Computed values

crystal & space group & system & theory & remark & result & experiment \\
\hline
orthorhombic Ca$_2$Pt$_4$Al$_3$ (101) surface & #64 & - & DFT (r2SCAN) & - & surface energy 1.31 J/m² & - \\
orthorhombic Nb$_5$GaC$_2$ & #71 & - & DFT (r2SCAN) & - & volume 14.5 Å³ per atom & - \\
monoclinic CaGaH$_5$ (10$\bar{1}$) surface & #4 & - & G0W0@r2SCAN, with the vacuum from r2SCAN & - & electron affinity by G0W0 1.78 eV; ionisation energy by G0W0 at the most stable face 8.56 eV & - \\
hexagonal CaPd$_3$Au$_2$ & #191 & - & RPBE & −0.24 eV and −0.54 eV on other faces & adsorption energy of OH by RPBE -0.60 eV & - \\
monoclinic Cs(NO$_3$)$_2$ & #15 & - & DFT (r2SCAN) & - & shear modulus 5 GPa; Young's modulus 13 GPa & - \\
rhombohedral Zr$_3$TiN$_4$ & #166 & compare: mixture & PBEsol against the same mixture relaxed again & - & energy in PBEsol above the mixture of its competing phases 37 meV per atom & - \\
hexagonal Y$_2$CSe & #194 & - & r2SCAN+rVV10 & - & volume 20.2 Å³ per atom & - \\
alpha-germanium telluride (0001) surface & - & - & r2SCAN+D4 & may be polar & surface energy 0.35 J/m² & - \\
monoclinic CaNi(SO$_4$)$_2$ (11$\bar{2}$) surface & #12 & - & r2SCAN+U & - & surface energy 0.52 J/m² & - \\
CrAs & P63/mmc & - & DFT (r2SCAN) & - & largest atomic moment 2.83 μB; lead of parallel spins over the best other order -25 meV per magnetic atom & CrAs (MnP type, Pnma): ordered moment 1.7 μB (for Cr, double-helical magnetic order) \\
ZnInGeAs3 & I-42d & (110) surface, slab: large & RPBE & - & adsorption energy of H by RPBE -0.02 eV; adsorption energy of N by RPBE 1.68 eV; adsorption energy of H less that of N by RPBE -1.70 eV & - \\
epsilon-FeSi-type nickel monosilicide (210) surface & - & spin-unpolarized & DFT (PBEsol) & - & surface energy 1.21 J/m² & - \\
rhombohedral La$_6$MoO$_{12}$ & #148 & - & DFT (r2SCAN) & - & depth of the self-trapped electron's level 1.73 eV; electron self-trapping energy 0.80 eV & - \\
MnCoGe4 & I4/m & dilute Cu solute & DFT (r2SCAN) & - & heat of solution of Cu on Ge's site 0.02 eV; heat of solution of Cu on Ge's site at saturation 0.02 eV; change of volume by one atom of Cu on Ge's site -3.1 Å³ & - \\
ErPO4 & I41/amd & - & DD-r2SCANH & 4f levels left out & excess of the least direct gap over the band gap by DD-r2SCANH 0.00 eV & - \\
HgCd5O6 & C2/m & neutral O vacancy & DFT (r2SCAN) & - & change of the net moment by a vacancy 0.00 μB & - \\
NbTe3 & P21/m & - & vdW-DF-cx & - & magnetic moment 0.00 μB per atom & - \\
orthorhombic Sc$_4$BS$_3$ & #65 & - & DFT (r2SCAN) & - & elongation of the equilibrium shape 1.08; flatness of the equilibrium shape 1.017; share of the equilibrium shape on its main form of face 68 %; mean surface energy of the equilibrium shape 0.85 J/m²; formation energy of a 5 nm particle -1.650 eV per atom; sphericity of the equilibrium shape 0.81 & - \\
hexagonal LiSrP (10$\bar{1}$0) surface & #194 & - & DFT (r2SCAN) & - & ionization energy 3.18 eV & - \\
Zr7TiO16 & P1 & - & HSEsol & - & volume 10.9 Å³ per atom & - \\
orthorhombic La$_5$Sb$_4$I & #71 & - & r2SCAN+rVV10 & - & density 6.28 g/cm³; energy above competing phases 18 meV/atom; cohesive energy 4.88 eV/atom; states at Fermi level 0.41 per eV per atom & - \\
cubic CrIr$_3$ (110) surface & #221 & - & DFT (r2SCAN) & - & surface energy 3.04 J/m² & - \\
DyAsO4 & I41/amd & - & DFT (r2SCAN) & - & volume 13.1 Å³ per atom & volume 13.10 Å³/atom (diffraction) \\
monoclinic Ni$_5$O$_6$ & #12 & - & r2SCAN+U+rVV10 & the magnetic order is undecided & largest atomic moment 1.66 μB; magnetisation 0.22 T; lead of parallel spins over the best other order -47 meV per magnetic atom & - \\
Mg3RuO6 & R-3 & - & DFT (r2SCAN) & - & magnetic moment 0.20 μB per atom & - \\
triclinic Ga$_8$SnSi$_7$O$_{28}$ & #1 & - & DD-RSH-CAM with spin-orbit coupling & - & calculated band gap 7.12 eV & - \\
Sr3NdMn2O8 & Amm2 & - & DFT (r2SCAN) & - & density 5.88 g/cm³; energy above competing phases -13 meV/atom; states at Fermi level 0.06 per eV per atom & - \\
trigonal Cs$_{24}$Pr$_8$BiSb$_{15}$O$_{48}$ & #156 & - & DFT (r2SCAN) & 4f moments left out & magnetic moment 0.00 μB per atom & - \\
orthorhombic Ni$_3$B (trinickel boride) & #62 & Be at an interstitial site (Be$_{i}$) & DFT (r2SCAN) & - & change of the cell's net moment with one Be atom added 0.00 μB & - \\
tetragonal UNi$_8$ & #139 & - & DFT (r2SCAN) & - & bulk modulus 211 GPa & - \\
triclinic YAg$_8$Ga$_7$O$_{16}$ & #1 & - & r2SCANh & - & formation energy -1.46 eV per atom & - \\
monoclinic Sc$_2$GeTe$_4$ & #12 & Sb dopant on a Te site (SbTe) & the study of a defect (r2SCAN+rVV10, against HSE06's band edges) & - & defect's formation energy in mid-gap, under the growth that favours it 1.04 eV; defect's formation energy in mid-gap on its cheapest site, under the growth that favours it 1.04 eV & - \\